First-principles data

formula & space group & case & theory & Néel temperature from energy mapping [K] & observed \\
\hline
CsCoO2 & Cmce & transition: Néel & r2SCAN+rVV10 fit to orders, Monte Carlo & 458 & Néel temperature = 423.7 K (by muon-spin relaxation) \\
BaMn₂Bi₂ & I4/mmm & transition: Néel & r2SCAN+rVV10 fit to orders, Monte Carlo & 462 & Néel temperature = 387.2 K (by neutron diffraction, on a single crystal) \\
ZnMnCrO₄ & C2/c & transition: Néel & r2SCAN fit to orders, Monte Carlo & 138 & - \\
barium monoferrite (BaFe₂O₄) & Ama2 & transition: Néel & r2SCAN+U fit to orders, Monte Carlo & 818 & BaFe2O4 (orthorhombic, Cmc21): Néel temperature = 880 K \\
KCoO₂ & I4̄2d & transition: Néel & r2SCAN+rVV10 fit to orders, Monte Carlo & 831 & - \\
Mn₂FeCl₆ & P4₂/mnm & transition: Néel & r2SCAN+U fit to orders, Monte Carlo & 91 & - \\
NiTiN₂ & I4₁/amd & transition: Néel & r2SCAN fit to orders, Monte Carlo & 434 & - \\